DFT results

Formula  Symmetry  Functional  Result  experiment
defect chalcopyrite zinc thiogallate  -  HSEsol  lattice parameter a 5.270 Å; c lattice constant 10.302 Å  a = 5.274, c = 10.44 Å (defect chalcopyrite, 298 K, structure assignment uncertain)
jeppeite (K2Ti6O13)  C2/m  revPBE  lattice parameter a 15.985 Å; b 3.836 Å; c lattice constant 9.304 Å; β angle 100.70 degrees  -
beta-SrCN2  R-3m  r2SCAN meta-GGA  lattice parameter a 3.979 Å; c lattice constant 15.087 Å  a = 3.973, c = 15.028 Å (293 K, diffraction)
Cs₂CuNbSe₄  Fddd  r2SCAN+rVV10  lattice parameter a 5.773 Å; b 14.454 Å; c lattice constant 25.259 Å  a = 5.804, b = 14.486, c = 25.418 Å (293 K, diffraction, on the paper's own axes)